First-principles data

Formula	Space group	System	Functional	Cell volume per atom [A^3/atom]	measured
TaNbP₂	Pmm2, no. 25	-0.5% (010) biaxial strain	MACE-MPA-0 (machine-learned potential)	15.4	-
Sc4YN5	I4/mmm	+0.5% uniaxial strain along [001]	PET-OMat-S (machine-learned potential)	12.3	-
CuPdNiGa	F-43m, no. 216	-	PW91	13.1	-
Sr₂HfTiO₆	Fm-3m, no. 225	+0.8% (111) biaxial strain	MACE-MPA-0 (machine-learned potential)	13.3	-
SrTiO₃	Amm2, no. 38	-	r2SCAN	12.0	SrTiO3 (Pm-3m): volume 11.91 Å³/atom (diffraction)
WCu	P4/nmm, no. 129	-	PBEsol	13.9	-
PdSn	Pm-3m, no. 221	-	TPSS	18.5	PdSn (Pnma): volume 18.74 Å³/atom (diffraction)
RbSrLaWO₆	F-43m, no. 216	-	MACE-MPA-0 (machine-learned potential)	16.2	-